Simulation summary

DFT-LDA run on Pb2Sn4Se3Te3 [P2/m], -2.4% biaxial strain in the (001) plane finished: average volume per atom = 27.8 Å³/atom
r2SCAN meta-GGA run on Fe2Zn2OF6 [Fd-3m] finished: magnetic moment = 0.00 μB per atom
PBE+D3 run on Li2CO3 [#12] finished: heat of formation = -1.91 eV atom⁻¹ [measured: Li2CO3 (monoclinic, C2/c): formation enthalpy -1213 kJ/mol]
r2SCAN meta-GGA run on Zr3Te2S [#155] finished: average volume per atom = 22.2 Å³/atom
rVV10 run on FePS3 [#12] finished: a-axis length = 5.950 Å, b-axis length = 10.35 Å, c-axis length = 6.689 Å, ρ_calc = 3.094 g/cc, nearest-neighbor distance averaged over all atoms = 2.149 Å, conventional unit-cell parameter β = 107.5 deg [measured: a = 5.94, b = 10.26 Å (on the paper's own axes), density 3.1 g/cm³ (X-ray density, X-ray diffraction)]
GGA-PBE run on InSc3O6 [#148] finished: lowest zone-center optical phonon frequency (negative if imaginary) = 116.8 cm⁻¹
GGA-PBEsol run on TlAlZr2O6 [#38] finished: average volume per atom = 17.8 Å³/atom
revPBE+D3 run on NaRb3H4 [C2] (remark: doubtful: it includes the strain energy of another functional's geometry) finished: energy difference ΔE with respect to the Pmmm ordered configuration = -6.365 meV atom⁻¹